Calculated properties

DFT-PBEsol gives a (10-10)-oriented film of ZrN (thickness ≈ 8 Å, W substituted for the outermost Zr) a density of states N(E) averaged over approximately EF ± 0.2 eV of 0.631 states/eV per atom.
DFT-PBEsol predicts that the orthorhombic NiFe (001) surface (Pmma, no. 51) (4.3 Å thick) has a mean nearest-neighbor separation of 2.413 Å, a film thickness measured between the outermost atomic centers of 2.533 Å and a smallest interatomic separation of 2.413 Å.
HSE06@PBE gives the (001) surface of CsI3 (Pnma) (10.1 Å film) an ionization energy of 6.55 eV.
DFT (LDA) gives a sheet of IrRh3As4I4 (remark: doubtful) a density of states N(E) averaged over approximately EF ± 0.4 eV of 0.594 states/eV per atom.
rev-vdW-DF2 predicts that a neutral S vacancy (site 2 of 4) in Mo3ReS8 (Pmm2) (24-atom cell, from the pure elements) has a defect formation energy of 1.84 eV.
DFT-r2SCAN predicts that TiTaC2 (R-3m) (remark: doubtful: it includes the strain energy of another functional's geometry) has an E_f of -0.92 eV per atom.
PBE+D3(BJ) predicts that a (100)-oriented film of CsCNS (thickness ≈ 8 Å, Te substituted for the outermost S) has an ionization energy of 5.06 eV.
DFT-r2SCAN gives the orthorhombic Ca2SnO4 (100) surface (Pbam, no. 55) (8.6 Å thick) a calculated minimum vertical band gap of 2.186 eV. Measurements on bulk Ca2SnO4 (Pbam) find a band gap of 5.05 eV.
DFT (LDA) predicts that a V_Sb^0 center in hexagonal ordered Sb0.5As1.5In (P-6m2, no. 187) (24-site supercell) has a density of states N(E) averaged over approximately EF ± 0.4 eV of 0.483 states/eV per atom.
r2SCAN+D3(BJ) predicts that an Al_i^0 center in orthorhombic Al3BN4 (Cmc21, no. 36) (32-site supercell) has a net spin magnetisation per cell of 1 μB and a maximum atom-resolved spin moment of 0.158 μB.
optB88-vdW predicts that monoclinic HfZrS3Se (Cm, no. 8) has a calculated band gap of 0.60 eV.
PBE+D3 predicts that an atomically thin sheet of monoclinic InAl2GaSe6 (Cm, no. 8) (2L) (remark: doubtful) has an electron affinity of 5.35 eV.
MACE-MPA-0 (machine-learned potential) predicts that an O_N center (site 2 of 4) in monoclinic YScAl4N6 (Cm, no. 8) (1 in every 18 substituted) has a substitution energy E_sub of -2.32 eV.
PBE+D3(BJ) gives the rhombohedral Hg4CdSeTe4 (11-20) surface (R3m, no. 160) (6.8 Å thick) an ionization energy of 4.92 eV.
PBE+D3(BJ) predicts that a sheet of HfZrS4 (C2/m) (1 layer) has a cleavage energy of 0.40 J m⁻².
PET-MAD-S 1.6 (machine-learned potential) gives the WC-type MoP (11-20) surface (9.6 Å thick) a surface formation energy of 2.53 J m⁻².
DFT-r2SCAN predicts that tetragonal Si2CGe (P-4m2, no. 115) has a density of states N(E) averaged over approximately EF ± 0.4 eV of 0.091 states/eV per atom.
r2SCAN+rVV10 predicts that a V_N^0 center (site 2 of 2) in orthorhombic ordered Sc0.5Al0.5N (Pna21, no. 33) (32-site supercell) has a net spin magnetisation per cell of 1 μB and a maximum atom-resolved spin moment of 0.089 μB.
DFT-PBE gives cubic SrF2 (Fm-3m, no. 225) a calculated band gap of 6.76 eV.
PET-OMAD-S (machine-learned potential) gives an atomically thin sheet of monoclinic BiBr3 (C2/m, no. 12) (1-layer slab) (remark: doubtful: it includes the strain energy of another functional's geometry) an E_f of -0.87 eV per atom.
DFT-PBEsol predicts that monoclinic Co3NiGe2 (Pm, no. 6) has a net spin moment of 0.26 Bohr magnetons per atom.
DFT-r2SCAN gives the (010) surface of RuPdGe2 (Pmn21) (17.4 Å film) a surface formation energy of 2.12 J m⁻².
DFT-PBEsol predicts that the rutile WO2 (100) surface (5.0 Å thick) has a surface formation energy of 2.13 J m⁻².
MACE-MPA-0 (machine-learned potential) gives the orthorhombic CsSrCl3 (110) surface (Cmcm, no. 63) (12.4 Å thick) a surface formation energy of 0.26 J m⁻².
DFT-PBE gives a (001)-oriented film of TiO2 (thickness ≈ 9 Å, Se substituted for the outermost O) a mean nearest-neighbor separation of 1.973 Å, a geometric thickness (center to center of the outermost atoms) of 9.732 Å and a first-neighbor distance from a substitutional site to the film's host atoms of 2.329 Å.
PET-MAD-S 1.6 (machine-learned potential) gives an atomically thin sheet of monoclinic PdZrWS6 (Cm, no. 8) (1-layer slab) (remark: doubtful: it includes the strain energy of another functional's geometry) an E_f of -0.89 eV per atom.
PBE+D3(BJ) gives an atomically thin sheet of monoclinic BiSbS3 (Cm, no. 8) (1-layer slab) a cleavage energy of 0.35 J m⁻².
DFT-PBE predicts that rhombohedral Sb (R-3m) has a volume per atom of 31.8 Å3/atom. Experimentally, it has a volume of 29.99 Å³/atom (78 K, diffraction).
PET-MAD-S 1.6 (machine-learned potential) gives a V_Pt^0 center (next to 2 S and 4 Se) in monoclinic TaPt3S2Se6 (Pm, no. 6) (36-atom supercell, referenced to the pure elements) (remark: doubtful: it includes the strain energy of another functional's geometry) a defect formation energy of 3.65 eV.
mBJ gives cubic ordered Na0.75Li1.25O (P-43m, no. 215) (remark: doubtful) a directionally averaged hole effective mass (harmonic mean) of 2.748 m_0.
DFT-PBE predicts that a Ga_Al center (site 2 of 5) in trigonal ordered W0.5Mo0.5Al5 (P312, no. 149) (1 in every 30 substituted) has a density of states N(E) averaged over approximately EF ± 0.4 eV of 0.193 states/eV per atom.
DFT-PBEsol predicts that the wurtzite InSb (10-10) surface (15.9 Å thick) has a mean nearest-neighbor separation of 2.803 Å, a film thickness measured between the outermost atomic centers of 13.91 Å and a smallest interatomic separation of 2.750 Å.